Measurements on Er3GaS6 (Cmc21) find a band gap of 3.08 eV (powder, optical absorption edge).
Q: What does HSE give for Er₃GaS₆ [Cmc2₁, orthorhombic] (remark: 4f levels left out)?
A: The theoretical energy band gap is 3.10 eV.

Q: What does HSE give for Ca₃I₃P [I4₁32, cubic]?
A: The theoretical energy band gap is 2.97 eV.

Task: estimate the G0W0 with spin-orbit coupling result for F₆NaRb₂Sc [Fm-3m, cubic].
Answer: theoretical energy band gap 11.59 eV

Task: estimate the r2SCAN+rVV10 result for O₇P₄Se [P-1, triclinic].
Answer: theoretical energy band gap 3.82 eV

In the lab, Se (P3121) shows a band gap of 1.8 eV (grey (trigonal)).
Task: estimate the HSE result for gray selenium.
Answer: theoretical energy band gap 1.57 eV

Task: estimate the r²SCAN result for CuNaSe₂ [Pnnm, orthorhombic].
Answer: theoretical energy band gap 0.70 eV

Task: estimate the r2SCAN+rVV10 result for PtSiSn [R-3m, rhombohedral].
Answer: theoretical energy band gap 0.00 eV

Task: estimate the HSE result for CrCu₆O₈ [P-1, triclinic].
Answer: theoretical energy band gap 1.35 eV

Q: What does HSE give for B₁₂Cs₂I₁₂ [R-3, rhombohedral]?
A: The theoretical energy band gap is 2.68 eV.

Q: What does r²SCAN give for HfN₅Ti₅ [C2/m, monoclinic]?
A: The theoretical energy band gap is 0.00 eV.

Q: What does r²SCAN give for Th2B2C3 [C2/m]?
A: The theoretical energy band gap is 0.00 eV.

Q: What does r²SCAN give for Ti8Rh7Al15 [Imm2]?
A: The theoretical energy band gap is 0.00 eV.